Task: estimate the PBEsol result for monoclinic ordered Si0.5Ge0.5O2 (Cc).
Answer: volume 15.6 A^3/atom

Q: What does r²SCAN+D3(BJ) give for hexagonal ZrNbAs2 (P6_3mc)?
A: The volume is 19.0 A^3/atom.

Task: estimate the GAM result for tetragonal WPtRu (P4/nmm).
Answer: volume 15.0 A^3/atom

Task: estimate the LDA result for orthorhombic CaHfO3 (Cmcm).
Answer: volume 11.9 A^3/atom

Task: estimate the AM05 result for orthorhombic Ta5Mo (Cmmm).
Answer: volume 17.1 A^3/atom

Task: estimate the PBEsol result for rhombohedral InGa2BP4 (R3m) (+0.5% biaxial strain in the (0001) plane).
Answer: volume 19.3 A^3/atom

Q: What does HSE06 give for orthorhombic Ag2SiSe3 (Cmc2_1)?
A: The volume is 25.1 A^3/atom.

Q: What does optB88-vdW give for cubic Rb2LiRhF6 (Fm-3m)?
A: The volume is 14.1 A^3/atom.

Task: estimate the r2SCAN result for orthorhombic Mg2GaSi (Amm2).
Answer: volume 19.2 A^3/atom

Q: What does BEEF-vdW give for tetragonal AgCu5 (P4/mmm)?
A: The volume is 13.4 A^3/atom.

Task: estimate the optB88-vdW result for cubic Sc3NbO (Pm-3m).
Answer: volume 17.2 A^3/atom

Task: estimate the MACE-MPA-0+D3(BJ) (machine-learned potential) result for rhombohedral ordered ScSi0.5Ge0.5Se3 (R3).
Answer: volume 23.5 A^3/atom

Q: What does PET-OMat-S (machine-learned potential) give for cubic TiFe2Ga (Fm-3m)?
A: The volume is 12.4 A^3/atom.
In the lab, it shows a volume of 12.54 Å³/atom (diffraction).

Q: What does EAM (force field) give for TaMo4 (I4/mmm)?
A: The volume is 16.0 A^3/atom.

Q: What does PBEsol give for trigonal Ti3WC2As2 (P3m1)?
A: The volume is 12.9 A^3/atom.

Task: estimate the r2SCAN result for monoclinic ordered K0.5Na0.5TlCl2 (P2/m).
Answer: volume 29.9 A^3/atom